Calculated properties

[r²SCAN+rVV10] triclinic Hf₂SSe₃ (P-1) (remark: without LO-TO splitting): top zone-centre optical mode = 301 cm⁻¹
[HSE06 hybrid DFT] tetragonal IrPt₄ (I4/m) (remark: without LO-TO splitting): top zone-centre optical mode = 179 cm⁻¹
[DFT (PBEsol)] hexagonal LuAu₄Sn (P6/mmm) (remark: without LO-TO splitting): top zone-centre optical mode = 166 cm⁻¹
[MACE-MPA-0 (machine-learned potential)] TiHf2NbC2 (Pm) (remark: without LO-TO splitting): top zone-centre optical mode = 547 cm⁻¹
[r2SCAN meta-GGA] Ca2Au (Cmce), +0.5% uniaxial strain along [100] (remark: without LO-TO splitting): top zone-centre optical mode = 176 cm⁻¹
[MACE-MPA-0 (machine-learned potential)] orthorhombic MgY₂Rh₂ (Immm), external pressure of 1.5 GPa (remark: without LO-TO splitting): top zone-centre optical mode = 306 cm⁻¹
[DFT (PBEsol)] hexagonal YTlSe₂ (P6₃/mmc), (0001) in-plane biaxial strain of +2% (remark: without LO-TO splitting): top zone-centre optical mode = 215 cm⁻¹
[DFT (PBEsol)] tetragonal CoIn₂ (I4/mcm) (remark: without LO-TO splitting): top zone-centre optical mode = 239 cm⁻¹
[DFT (PBEsol)] orthorhombic MoNi (Pmma) (remark: without LO-TO splitting): top zone-centre optical mode = 257 cm⁻¹
[PET-OMat-S (machine-learned potential)] cubic Ti₂WRu (Fm-3m) (remark: without LO-TO splitting): top zone-centre optical mode = 264 cm⁻¹
[DFT (PBEsol)] monoclinic NaRbBi₂Se₄ (C2), with the lattice vectors of NaRbBi₂S₄ (remark: without LO-TO splitting): top zone-centre optical mode = 196 cm⁻¹
[r2SCAN meta-GGA] 3C-SiC (F-43m), +1% biaxial strain in the (110) plane (remark: without LO-TO splitting): top zone-centre optical mode = 791 cm⁻¹; vs observed: unstrained SiC (3C (zinc blende), F-43m): highest zone-centre phonon = 797.5 cm⁻¹ (292 K, FTIR reflectance)